Computed values

Compound, Symmetry, experimental value, Theory, Remark, Result
M-type hexaferrite BaFe12O19, -, -, r2SCAN, with HSE06's ε∞, maximum Gamma-point phonon wavenumber with the LO-TO correction 723 1/cm
sinoite (Si2ON2), -, -, r2SCAN0, -, bulk modulus K 146 GPa
tetragonal ZrSiS, P4/nmm, -, r2SCAN+D4, -, elastic constant C33 208 GPa; elastic constant C44 92.9 GPa; elastic constant C66 133 GPa
tetragonal CoGa3, P4_2/mnm, volume = 15.33 Å³/atom (diffraction), r2SCAN+D4, -, volume per atom 15.1 Å³/atom